First-principles data

PBEsol gives CaCN2 (R-3m) (+4.5% uniaxial strain along [0001]) (remark: without LO-TO splitting) an ω_max(Γ) of 2033 cm-1. Experimentally, unstrained CaCN2 (R-3m) has a highest zone-centre phonon of 2031 cm⁻¹ (powder, IR absorption).

PBEsol predicts that ordered Nb0.5Ta0.5Al (I4/mmm, tetragonal) (remark: without LO-TO splitting) has an ω_max(Γ) of 317 cm-1.

PBE gives B2 TiRu (Pm-3m, cubic) (ε_biax = +0.5% in the (001) plane) (remark: without LO-TO splitting) an ω_max(Γ) of 214 cm-1.

PBEsol predicts that tetragonal Pt2Si ([100]–[001] shear strain: +3.38%) (remark: without LO-TO splitting) has an ω_max(Γ) of 358 cm-1.

PBEsol gives GaAl2P3 (I-4m2, tetragonal) (+0.8% [001] uniaxial strain) (remark: without LO-TO splitting) an ω_max(Γ) of 448 cm-1.

PET-OMAD-S (machine-learned potential) gives MoSiC2 (P63mc, hexagonal) (remark: without LO-TO splitting) an ω_max(Γ) of 782 cm-1.

PET-OMAD-S (machine-learned potential) predicts that hcp Y (P63/mmc, hexagonal) (remark: without LO-TO splitting) has an ω_max(Γ) of 122 cm-1.

PBEsol gives PtCu3 (Pm-3m, cubic) (under biaxial strain of +1.5% in the (111) plane, other dimensions fixed) (remark: without LO-TO splitting) an ω_max(Γ) of 226 cm-1.

PBE gives NiAs-type NiTe (remark: without LO-TO splitting) an ω_max(Γ) of 195 cm-1.

PBEsol predicts that B2AsSb (P-4m2, tetragonal) (at 4 GPa) (remark: without LO-TO splitting) has an ω_max(Γ) of 696 cm-1.

PET-OMAD-S (machine-learned potential) gives InScN2 (P-4m2) (remark: without LO-TO splitting) an ω_max(Γ) of 585 cm-1.

rev-vdW-DF2 predicts that LaZn3 (Pm-3m, cubic) (remark: without LO-TO splitting) has an ω_max(Γ) of 148 cm-1.

PET-OMat-S (machine-learned potential) predicts that MoAl2 (P6/mmm, hexagonal) (remark: without LO-TO splitting) has an ω_max(Γ) of 408 cm-1.

r2SCAN predicts that HfWSi (P3m1) (remark: without LO-TO splitting) has an ω_max(Γ) of 434 cm-1.

PET-OMAD-S (machine-learned potential) gives YPb3 (Pm-3m, cubic) (remark: without LO-TO splitting) an ω_max(Γ) of 118 cm-1.

PBEsol gives ordered Sc0.25Ga0.25Al0.5N (P-42m, tetragonal) (under biaxial strain of +3.6% in the (001) plane, other dimensions fixed) (remark: without LO-TO splitting) an ω_max(Γ) of 650 cm-1.

r2SCAN predicts that AlB2-type NbB2 (P6/mmm, hexagonal) (under biaxial strain of +2% in the (11-20) plane, other dimensions fixed) (remark: without LO-TO splitting) has an ω_max(Γ) of 775 cm-1.

PBEsol predicts that Ca3GeAs (Pm-3m, cubic) (remark: without LO-TO splitting) has an ω_max(Γ) of 316 cm-1.

MACE-MPA-0 (machine-learned potential) gives RbN2 (I4/mmm) (remark: without LO-TO splitting) an ω_max(Γ) of 1961 cm-1.

PBEsol predicts that rutile SnO2 (P42/mnm) (started as rutile) (remark: without LO-TO splitting) has an ω_max(Γ) of 733 cm-1. In experiments on it, the highest zone-centre phonon is 779.2 cm⁻¹ (rutile, powder, Raman).

PBEsol predicts that zinc-blende BeS (F-43m) (+2.4% uniaxial strain along [111]) (remark: without LO-TO splitting) has an ω_max(Γ) of 572 cm-1.

PBEsol predicts that matlockite (PbFCl) (remark: without LO-TO splitting) has an ω_max(Γ) of 288 cm-1.

PET-OMAD-S (machine-learned potential) predicts that CaZnSbF (P4/nmm) (remark: without LO-TO splitting) has an ω_max(Γ) of 268 cm-1.

r2SCAN predicts that Mg3Sb2 (P-3m1) (-1.5% uniaxial strain along [11-20]) (remark: without LO-TO splitting) has an ω_max(Γ) of 253 cm-1.